DFT results

At the PET-OMat-S (machine-learned potential) level, RhNiF₆ (space group R3̄, No. 148) ((0001) in-plane biaxial strain of +2.4%, no out-of-plane cell relaxation) shows a strain-induced change in total energy of 2.495 meV atom⁻¹ and a direction-averaged in-plane stress σ_ip (positive for tension) of 1.300 GPa. At the DFT-HSE06 level, AlYMgSi₂ (space group P3m1, No. 156) shows a density of electronic states g(E) within roughly 0.2 eV on either side of the Fermi level of 0.119 states/eV per atom, a Hill shear modulus of 52.52 GPa, an isotropic Young's modulus in the Voigt–Reuss–Hill (VRH) scheme of 127.5 GPa, a stiffness matrix element C11 of 145.7 GPa, a stiffness matrix element C12 of 47.88 GPa and a stiffness matrix element C13 of 37.57 GPa. According to SevenNet-l3i5+D3(BJ) (machine-learned potential), Tl₄H₄TeSe₃ (space group P1, No. 1) (remark: doubtful) has a transverse acoustic velocity v_T in polycrystalline form of 0.911 km s⁻¹ and an elastic-constant Debye temperature T_D of 103.3 K. According to MS-B86bl, NiCo₃Si₈ (space group Pm3̄m, No. 221) (+4.5% (110) biaxial strain) has a volume of 13.2 A^3/atom. According to DFT-HSE06, scheelite-type strontium molybdate (space group I4₁/a, No. 88) ((100) in-plane biaxial strain of +4.5%, no out-of-plane cell relaxation) has a calculated E_gap of 5.22 eV. Experiment gives Bi2Se2Te (R-3m) a thermal conductivity of 1.45 W/(m K) (n-type) and a thermal conductivity of 1.45 W/(m K) (n-type, conductivity 8.3e4 S/m). According to r2SCAN+D3(BJ), tetradymite-type Bi₂Se₂Te has a lowest zone-center optical phonon frequency (negative if imaginary) of 42.27 cm-1, a Tr(κ_L)/3 at 300 K of 1.683 W m⁻¹ K⁻¹, a κ_ph(300 K) perpendicular to the c axis of 2.117 W m⁻¹ K⁻¹, a lattice thermal conductivity κ_L along c at 300 K of 0.815 W m⁻¹ K⁻¹ and an isotopically pure lattice thermal conductivity κ_pure at 300 K, averaged over x, y and z of 1.689 W m⁻¹ K⁻¹. At the DFT-HSE06 level, KCu2SbSe4 (space group I-42m) (remark: without LO-TO splitting) shows a highest-frequency Γ mode without LO–TO splitting of 254 cm-1. According to r2SCAN+D3(BJ), Na₂RbSbO₄ (space group I4̄2m, No. 121) has a formation energy from the elements of -1.78 eV per atom. According to HSE12s, SnZnAsSb (space group I2₁2₁2₁, No. 24) has a calculated minimum direct energy gap of 0.324 eV. At the rVV10 level, NbZrSe₂Te₂ (space group P2/m, No. 10) shows a volume of 26.9 A^3/atom. According to DFT-PBEsol, AgYLaCa (space group P4mm, No. 99) has an intrinsic resistivity at 300 K of 89.9 uOhm cm. At the AM05 level, ZnCaSiTe₄ (space group I4̄, No. 82) shows a volume of 32.2 A^3/atom. At the DFT-r2SCAN level, BaGeF (space group R-3m) shows a volume of 24.0 A^3/atom. At the PBEsol+SOC level, hexagonal gadolinium(III) oxide (space group P3̄m1, No. 164) (-2.4% (101̄0) biaxial strain) shows a total magnetic moment per atom of 2.78 μ_B/atom. According to rev-vdW-DF2, MgTaRu2 (space group Fm-3m) has a volume of 15.2 A^3/atom. According to AM05, Ga₃NSb₂ (space group I4̄m2, No. 119) (constrained to the In₃NSb₂ lattice) has a density of electronic states g(E) within roughly 0.2 eV on either side of the Fermi level of 0.321 states/eV per atom. According to DFT-PBEsol, CdBe3SeTe3 (space group R3m) (at 2 GPa) has a static relative permittivity of 9.1. At the N12 level, InGa₂AsSb₂ (space group Imm2, No. 44) (uniaxial strain ∥ [001]: +1.5%) shows a volume of 28.6 A^3/atom. As measured, unstrained SnSe (orthorhombic layered Pmcn, Pnma) has a smallest direct gap of 1.05 eV (300 K, polarised white-light reflection/transmission). At the GW (G₀W₀@r2SCAN) level, alpha-tin(II) selenide (uniaxial strain ∥ [100]: +1.6%) shows a calculated minimum direct energy gap of 1.409 eV. According to DFT (LDA), ZnIrNb (space group P6̄m2, No. 187) has a volume of 14.6 A^3/atom. At the DFT-r2SCAN level, In₂BAlSb₂P₂ (space group P1, No. 1) shows a calculated E_gap of 0.62 eV. At the SevenNet-0 (machine-learned potential) level, Ga₄AsSb₃ (space group I4̄2m, No. 121) shows a volume of 28.4 A^3/atom. At the DFT (LDA) level, P₂Se (space group P2₁/m, No. 11) shows a lowest zone-center optical phonon frequency (negative if imaginary) of 71.94 cm-1. At the rVV10 level, Ga₃InTe₃S (space group P3m1, No. 156) (-1% (0001) biaxial strain) shows a strain-induced change in total energy of 1.498 meV atom⁻¹ and a direction-averaged in-plane stress σ_ip (positive for tension) of -0.799 GPa.